Simulation summary

- C1 Pd2 Ta2 (P-3m1, #164): r2SCAN meta-GGA V/N 14.5 Å³/atom
- N2 Sc2 Sn2 Ta1 (P-6m2, #187): r2SCAN meta-GGA V/N 15.9 Å³/atom
- Al4 Ge6 La7 (Cmmm, #65): r2SCAN meta-GGA V/N 25.4 Å³/atom
- ScRu4P2 (P42/mnm): r2SCAN meta-GGA V/N 14.4 Å³/atom
- MgP2 (Pna21): r2SCAN meta-GGA V/N 23.0 Å³/atom
- Bi2 O12 Pb1 Si3 Sr2 (P-1, #2): r2SCAN meta-GGA V/N 14.9 Å³/atom
- Al3 Au2 Ge1 (R3m, #160): r2SCAN meta-GGA V/N 18.3 Å³/atom
- Ag1 P2 Se6 V1 (P1, #1): r²SCAN+rVV10 V/N 23.5 Å³/atom [observed: Ag1 P2 Se6 V1 (C2): volume = 23.35 Å³/atom (diffraction)]
- Co1 Mn3 V2 (P4/mmm, #123): r2SCAN meta-GGA V/N 12.6 Å³/atom
- Al1 F6 Ru1 (P2<sub>1</sub>/c, #14): r2SCAN meta-GGA V/N 11.4 Å³/atom
- WSeS (P63mc): HSE06+D3 V/N 17.8 Å³/atom
- SnNbS3 (P-1): r²SCAN+rVV10 V/N 22.3 Å³/atom
- Cs2 K1 S8 Tl1 W2 (Pmc2<sub>1</sub>, #26): HSE06+D3 V/N 29.1 Å³/atom
- CaPrGe3 (Cmcm): r2SCAN meta-GGA V/N 24.0 Å³/atom
- Ca1 Hf1 Sc2 Te6 (C2/m, #12): r²SCAN+rVV10 V/N 31.4 Å³/atom
- Ni12Zn9Sn2Ge (Cm): r2SCAN meta-GGA V/N 12.3 Å³/atom
- Fe1 Ir3 La2 (R-3m, #166): r2SCAN meta-GGA V/N 18.8 Å³/atom
- N3 O2 Zr4 (R-3m, #166): r2SCAN meta-GGA V/N 12.0 Å³/atom
- Ni1 Si1 V1 (P-62m, #189): r2SCAN meta-GGA V/N 12.2 Å³/atom
- O10 Pb2 Sr2 Ti3 (Imm2, #44): r2SCAN meta-GGA V/N 13.1 Å³/atom
- In1 O5 Re1 (I-4, #82): r2SCAN meta-GGA V/N 15.7 Å³/atom
- Be2 Ca1 Sb2 (P-3m1, #164): r²SCAN+rVV10 V/N 21.9 Å³/atom
- Er3 Si4 Zn4 (C2/m, #12): DFT (PBEsol) V/N 18.0 Å³/atom
- α-HfNBr: r2SCAN meta-GGA V/N 22.0 Å³/atom [observed: volume = 21.12 Å³/atom (diffraction)]